First-principles data

- α-GeSe [Pnma], sheet, 3 layers: HSE06@PBE computed Eg^dir 1.442 eV; vs experiment: GeSe (Pnma): smallest direct gap = 1.52 eV (nanostructure, 4 layers, diffuse reflectance)
- BiSbSnTe4 [#160]: LDA computed Eg^dir 0.198 eV
- Pb4SeSnTe4 [#160]: SCAN computed Eg^dir 0.699 eV
- ordered Si0.5Sn0.5(100) surface [#25], d_slab = 10.7 Å, hydrogen termination: r2SCAN computed Eg^dir 1.092 eV
- ordered GaAs0.8Sb0.2(010) surface [#44], 10.2 Å thin film: HSE06@PBE computed Eg^dir 1.178 eV
- AlAs3GaIn(11-20) surface [#156], 6.2 Å thin film: HSE06@PBE computed Eg^dir 1.306 eV
- hexagonal germania(0001) surface, 7.7 Å thin film: PBE computed Eg^dir 2.694 eV; vs experiment: bulk GeO2 (hexagonal, quartz type, P3121): band gap = 6.6 eV
- monoclinic AlGaO3 [C2/m], (100) surface, 11.8 Å film: HSE06@PBE computed Eg^dir 5.112 eV; vs experiment: AlGaO3 (alloy, R-3c): band gap = 6.45 eV (film, XPS energy-loss onset)
- Hf3S4Se2 [#12]: PBE0@PBE computed Eg^dir 2.351 eV
- ZnSiPAs [Cc], (010) surface, 3.9 Å film: r2SCAN computed Eg^dir 1.542 eV
- ordered Na0.5Li0.5NbBr6 [#7], two-dimensional structure, layer count 2: LDA computed Eg^dir 1.280 eV
- Al3AsP2(11-20) surface [#156], 7.8 Å thin film: r2SCAN computed Eg^dir 1.734 eV